First-principles data

crystal; symmetry; system; theory; remark; result; expt.
Y3CCl5; P-62m; -; r2SCAN; doubtful; conduction-band effective mass 0.47 m0; -
ordered Ta0.5Nb0.5O2; No. 65; pressurized to 6 GPa; r²SCAN+rVV10; -; density of states within about 0.2 eV of the Fermi energy 0.419 states/eV per atom; -
Li5Mn2Ni5O12; No. 5; -; PBE+U; -; "a-axis length 5.047 Å; cell parameter along the b axis 8.832 Å; unit-cell parameter c 9.708 Å; lattice parameter β (conventional cell) 100.0 °"; -
Ag3Co3Sn2; No. 160; opposite spins on successive (10-10) layers; PBE; -; "mass density 9.645 g/cc; average nearest-neighbor distance 2.669 Å"; -
HFeO2; No. 31; (001) biaxial strain, ε = +1.6%; PBEsol; -; net spin moment 0.25 μ_B/atom; -
monoclinic RhBi2; -; (001) biaxial strain, ε = -3%; PBEsol; -; average volume per atom 23.4 A^3/atom; unstrained RhBi2 (P21/c): volume = 24.14 Å³/atom (diffraction)
ZrPdSn; F-43m; -0.75% biaxial strain in the (111) plane; PBE; without LO-TO splitting; top zone-centre optical mode 194 cm⁻¹; -
ReSSe; No. 164; -; PBE+D3(BJ); -; "elastic stiffness constant C33 69.40 GPa; elastic stiffness constant C44 16.74 GPa; Poisson's ratio from the Hill-averaged bulk and shear moduli 0.264"; -